{"compound": "rhombohedral Ba2AuAs", "space_group": "R-3m, #166", "method": "the RPA on formation and cohesion (on PBEsol's orbitals)", "RPA atomization energy per atom [eV per atom]": 3.42}
{"compound": "tetragonal Zr2Cu", "method": "the RPA on formation and cohesion (on PBEsol's orbitals)", "RPA atomization energy per atom [eV per atom]": 5.21}
{"compound": "SrZn2As2", "space_group": "P-3m1", "method": "the RPA on formation and cohesion (on PBEsol's orbitals)", "RPA atomization energy per atom [eV per atom]": 2.63}
{"compound": "tetragonal Ca2ZnN2", "space_group": "I4/mmm, #139", "method": "the RPA on formation and cohesion (on PBEsol's orbitals)", "RPA atomization energy per atom [eV per atom]": 3.50, "energy of formation from the elements within the RPA [eV per atom]": -0.75, "experiment": "formation enthalpy = -0.785 eV/atom (298 K, calorimetry)"}
{"compound": "spinel ZnAl2S4", "method": "the RPA on formation and cohesion (on PBEsol's orbitals)", "RPA atomization energy per atom [eV per atom]": 3.86, "energy of formation from the elements within the RPA [eV per atom]": -1.26}
{"compound": "rock-salt TiN", "space_group": "Fm-3m", "method": "the RPA on formation and cohesion (on PBEsol's orbitals)", "RPA atomization energy per atom [eV per atom]": 6.34, "experiment": "cohesive energy = 6.6 eV per atom (NaCl type)"}
{"compound": "tetragonal KAgSe", "space_group": "P4/nmm, #129", "method": "the RPA on formation and cohesion (on PBEsol's orbitals)", "RPA atomization energy per atom [eV per atom]": 2.72, "energy of formation from the elements within the RPA [eV per atom]": -0.78}
{"compound": "high-pressure rhombohedral KClO3", "method": "the RPA on formation and cohesion (on PBEsol's orbitals)", "RPA atomization energy per atom [eV per atom]": 2.53, "energy of formation from the elements within the RPA [eV per atom]": -0.71, "experiment": "KClO3 (P21/m): formation enthalpy = -391.4 kJ/mol, or -0.8113 eV/atom (298 K)"}
{"compound": "trigonal YAl2Si2", "space_group": "P-3m1, #164", "method": "the RPA on formation and cohesion (on PBEsol's orbitals)", "RPA atomization energy per atom [eV per atom]": 4.23, "energy of formation from the elements within the RPA [eV per atom]": -0.41}
{"compound": "CsCl-type ScSb", "method": "the RPA on formation and cohesion (on PBEsol's orbitals)", "RPA atomization energy per atom [eV per atom]": 3.83, "energy of formation from the elements within the RPA [eV per atom]": -0.67, "experiment": "ScSb (Fm-3m): cohesive energy = 774 kJ/mol (heats of formation), formation enthalpy = -224 kJ/mol (298 K, direct synthesis calorimetry)"}
{"compound": "tetragonal Zn2SnS4", "space_group": "I-42m, #121", "method": "the RPA on formation and cohesion (on PBEsol's orbitals)", "RPA atomization energy per atom [eV per atom]": 3.03}
{"compound": "orthorhombic ScAlGe", "space_group": "Cmcm, #63", "method": "the RPA on formation and cohesion (on PBEsol's orbitals)", "RPA atomization energy per atom [eV per atom]": 4.12, "energy of formation from the elements within the RPA [eV per atom]": -0.62}
{"compound": "tetragonal LiPd2Cu", "space_group": "P4/mmm, #123", "method": "the RPA on formation and cohesion (on PBEsol's orbitals)", "RPA atomization energy per atom [eV per atom]": 3.24, "energy of formation from the elements within the RPA [eV per atom]": -0.30}
{"compound": "tetragonal Sc2Mg2Ru", "space_group": "I4/mmm, #139", "method": "the RPA on formation and cohesion (on PBEsol's orbitals)", "RPA atomization energy per atom [eV per atom]": 3.61, "energy of formation from the elements within the RPA [eV per atom]": -0.32}
{"compound": "fluorite-type CoSi2", "space_group": "Fm-3m, #225", "method": "the RPA on formation and cohesion (on PBEsol's orbitals)", "RPA atomization energy per atom [eV per atom]": 4.67, "experiment": "cohesive energy = 4.931 eV per atom (latent heat of sublimation)"}
{"compound": "tetragonal NaTl2", "space_group": "I4/mmm, #139", "method": "the RPA on formation and cohesion (on PBEsol's orbitals)", "RPA atomization energy per atom [eV per atom]": 1.86, "energy of formation from the elements within the RPA [eV per atom]": -0.09}
{"compound": "monoclinic Li5Ga2", "space_group": "C2/m, #12", "method": "the RPA on formation and cohesion (on PBEsol's orbitals)", "RPA atomization energy per atom [eV per atom]": 2.06, "energy of formation from the elements within the RPA [eV per atom]": -0.26}